First-principles data

MoHfSi (P-62m, #189)
functional: DFT-r2SCAN
atomic volume: 16.4 A^3/atom

SnMgBa4 (P4/mmm, #123)
functional: N12
atomic volume: 47.1 A^3/atom

AgCu3Sr4Ba4Sb4 (P-43m, #215)
functional: DFT-r2SCAN
atomic volume: 33.0 A^3/atom

NiPtCe2Mg4 (Pm, #6)
functional: DFT-PBEsol
atomic volume: 21.2 A^3/atom

Ca2AsH (P4/nmm, #129)
functional: DFT-r2SCAN
atomic volume: 19.9 A^3/atom

RuSc5 (P-1, #2)
functional: PET-OMat-S (machine-learned potential)
atomic volume: 22.1 A^3/atom

Ta2Nb3Pt (Cmmm)
functional: DFT-PBEsol
atomic volume: 17.0 A^3/atom

SnMnTl2Br6 (R-3, #148)
functional: DFT-HSE06
atomic volume: 34.0 A^3/atom

Ga4NPAs2 (I-42m, #121)
functional: DFT-r2SCAN
atomic volume: 18.8 A^3/atom

AgPtZr4 (P4/mmm, #123)
functional: DFT-r2SCAN
atomic volume: 20.7 A^3/atom

MgBa2As2 (Cmc21, #36)
functional: MACE-MPA-0 (machine-learned potential)
atomic volume: 33.3 A^3/atom

MgBeSnPbAs4 (I-4)
functional: DFT-r2SCAN
atomic volume: 25.5 A^3/atom

ordered ZnSe0.125Te0.875 (Pmm2, #25)
functional: PET-OMat-S (machine-learned potential)
atomic volume: 28.8 A^3/atom

SnZn2GeN4 (Pmn21, #31)
functional: DFT-PBEsol
atomic volume: 12.3 A^3/atom

TlMnSbI6 (P312)
functional: DFT-PBEsol
atomic volume: 40.2 A^3/atom

InAl3Ag4Se8 (C2, #5)
functional: DFT-PBEsol
atomic volume: 24.8 A^3/atom

Tl2MgSiTe4 (I-42m, #121)
functional: DFT (LDA)
atomic volume: 28.8 A^3/atom

Ti5ReMo2 (Pmm2)
functional: HSEsol
atomic volume: 15.7 A^3/atom

Ca3SrSiGe (Pm, #6)
functional: DFT-r2SCAN
atomic volume: 29.2 A^3/atom

A15 PdV3
functional: DFT-PBEsol
atomic volume: 13.4 A^3/atom
expt.: volume = 13.96 Å³/atom (diffraction)

MnZnSnCuSe4 (C2, #5)
functional: DFT-PBEsol
atomic volume: 24.0 A^3/atom

PdNaKS2 (Cmc21, #36)
functional: PET-OMAD-S (machine-learned potential)
atomic volume: 21.9 A^3/atom

MnSrF6 (R-3m, #166)
functional: DFT-PBEsol
atomic volume: 12.3 A^3/atom

GaHf3O (Cmcm, #63)
functional: DFT-PBEsol
atomic volume: 15.9 A^3/atom

NiLiNaKO2 (I-4m2, #119)
functional: DFT-PBEsol
atomic volume: 14.6 A^3/atom

SnAg4Au (Amm2, #38)
functional: MACE-MPA-0 (machine-learned potential)
atomic volume: 19.2 A^3/atom

BaAl2Sn2 (P4/nmm)
functional: r²SCAN+SOC
atomic volume: 27.6 A^3/atom

SnPbCd2Br4I4 (P-1)
functional: r²SCAN+rVV10
atomic volume: 35.4 A^3/atom

AlCuAg2 (P4mm, #99)
functional: DFT-PBEsol
atomic volume: 14.8 A^3/atom

V3C (Pnma, #62)
functional: DFT-r2SCAN
atomic volume: 10.9 A^3/atom

Al2S3 (R-3c, #167)
functional: PBEsol+D3
atomic volume: 16.9 A^3/atom

MgCa2O3 (Immm, #71)
functional: SevenNet-l3i5+D3(BJ) (machine-learned potential)
atomic volume: 12.3 A^3/atom